[r2SCAN] iron(II) sulfide [#129], +1% strain applied along the [100] axis: calculated band gap = 0.00 eV; vs lab value: unstrained FeS (hexagonal troilite, P-62c): band gap = 0.04 eV
[PBEsol+D3] inverse perovskite SnSr₃O, -1.6% strain applied along the [001] axis: volume = 25.7 Å³/atom
[HSE06] zirconium titanium selenide (Zr₂TiSe₆) [#12] (remark: doubtful): calculated smallest direct gap = 0.772 eV
[AM05] ruthenium silicide (Ru₂Si) [#189]: energy of formation = -0.35 eV/atom
[PBEsol] VRu2Zn [P4/mmm], at 12 GPa: volume = 12.5 Å³/atom
[MACE-MPA-0 (machine-learned potential)] Ti4Cr4CN3 [I4mm]: bulk modulus = 229 GPa
[OFR2] aluminum thiophosphate [#82] (remark: doubtful): hole mass (harmonic mean over directions) = 0.967 m_e
[Stillinger-Weber (force field)] Zn₄HgS₄Te [#160]: lowest optical phonon at the zone centre (negative if imaginary) = 37.52 cm⁻¹
[TM] gallium aluminum nitride (GaAl₄N₅) [#71], +3% [010] uniaxial strain, lateral dimensions fixed: calculated band gap = 3.00 eV
[HSE06] Ca-Zn-Sn compound CaZnSn [#186], at 1 gigapascals (remark: without LO-TO splitting): top optical phonon = 229 cm-1
[HISS] LaCoAs [I41md]: largest spin moment on one atom = 1.749 μB
[PBEsol] tungsten titanium nitride (WTi₃N₄) [#35]: phonon-limited resistivity at 300 K = 43.8 μΩ cm
[rVV10] ZnMgAsI [#166]: volume = 25.3 Å³/atom
[PBEsol] scandium gallium aluminum nitride (ScGaAlN₃) [#164]: volume = 9.6 Å³/atom
[HSE06] Cs3RbAs4H4 [P1]: volume = 29.8 Å³/atom
[PBEsol] calcium lead bismuth oxide (Ca₂Pb₃Bi₂O₂) [#115]: volume = 25.6 Å³/atom